First-principles data

In experiments on KLaTe2 (R-3m), the volume is 38.36 Å³/atom (diffraction). According to WC, KLaTe2 (R3m) has a V/N of 38.4 Å³ per atom.
According to HSE06, SrLaIr4 (F-43m) has a V/N of 18.8 Å³ per atom.
According to vdW-DF2, Mg2HgGe (Fm-3m) has a V/N of 22.3 Å³ per atom.
At the HSE06+D3 level, IBr3 (P-1) (at 1 GPa) shows a V/N of 33.8 Å³ per atom.
At the MS0 level, HZO (I4_1/a) shows a V/N of 11.2 Å³ per atom.
According to rSCAN, MoCu2Al (P4mm) has a V/N of 13.2 Å³ per atom.
According to HSE06, Cd2SeTe (R-3m) has a V/N of 25.5 Å³ per atom.
According to MACE-MPA-0 (machine-learned potential), Tl2VF6 (Fm-3m) (+1.6% uniaxial strain along [111]) has a V/N of 19.3 Å³ per atom.
At the r2SCAN+D3(BJ) level, 3R-NbS2 (R3m) shows a V/N of 19.4 Å³ per atom.
At the r2SCAN0+SOC level, SrAu2SiS3Se (P1) shows a V/N of 24.8 Å³ per atom.
At the PBEsol level, Sr2SeTe (P4/mmm) shows a V/N of 33.0 Å³ per atom.
According to r²SCAN, Mg2CdZnO4 (P-4m2) (+0.5% uniaxial strain along [001]) has a V/N of 12.8 Å³ per atom.
At the PET-MAD-S 1.6 (machine-learned potential) level, AgInAl3 (I4mm) shows a V/N of 19.6 Å³ per atom.
According to HSE03, CaRuRhP2 (I-4m2) has a V/N of 15.6 Å³ per atom.
According to r²SCAN, BaHfAs2O8 (C2/m) has a V/N of 15.9 Å³ per atom.
According to PBEsol, CdHg3SeS2Te (Cm) has a V/N of 28.2 Å³ per atom.
At the LDA level, IrPdCuGa (F-43m) shows a V/N of 13.0 Å³ per atom.
According to AM05, SrCaNi2Zn (Imm2) has a V/N of 19.8 Å³ per atom.
At the LDA+U level, Mg2CdZnTe4 (P-4m2) (+2% biaxial strain in the (110) plane) shows a V/N of 31.5 Å³ per atom.
At the HSE06 level, Eu2HfZrP4 (P2/m) (remark: not the ground state) shows a V/N of 22.0 Å³ per atom.
At the HSE06+D3(BJ) level, Sn2TiS2Se4 (P-3m1) (+3% biaxial strain in the (0001) plane) shows a V/N of 23.3 Å³ per atom.
According to SevenNet-l3i5 (machine-learned potential), MgHg4O5 (I4/m) has a V/N of 14.5 Å³ per atom.
According to MACE-MPA-0 (machine-learned potential), RhNiMgIn (Pmmm) has a V/N of 15.6 Å³ per atom.
At the HSE06 level, Ge3SeTe2 (P3m1) shows a V/N of 26.0 Å³ per atom.
According to MACE-MPA-0+D3(BJ) (machine-learned potential), Cd5OSe4 (I-4m2) has a V/N of 25.6 Å³ per atom.
According to r²SCAN, AgZnAsS4 (I-4) has a V/N of 21.8 Å³ per atom.
At the PBEsol level, SnGe4Se4Te (R3m) shows a V/N of 23.6 Å³ per atom.
According to PBEsol, Cs2Y2S3Te (P3m1) (-4.5% biaxial strain in the (0001) plane) has a V/N of 28.1 Å³ per atom.
According to HISS, LuGaO3 (R-3c) has a V/N of 10.6 Å³ per atom.
At the PBEsol level, GaAl3AsSb3 (R3m) (-3% uniaxial strain along [1-100]) shows a V/N of 27.0 Å³ per atom.
Experiment gives unstrained CsPbBr3 (Pnma) a volume of 39.83 Å³/atom (diffraction). At the LDA level, orthorhombic cesium lead bromide (+1.6% uniaxial strain along [001]) shows a V/N of 34.4 Å³ per atom.
At the r2SCAN+D3(BJ) level, CSe (Pnma) shows a V/N of 27.2 Å³ per atom.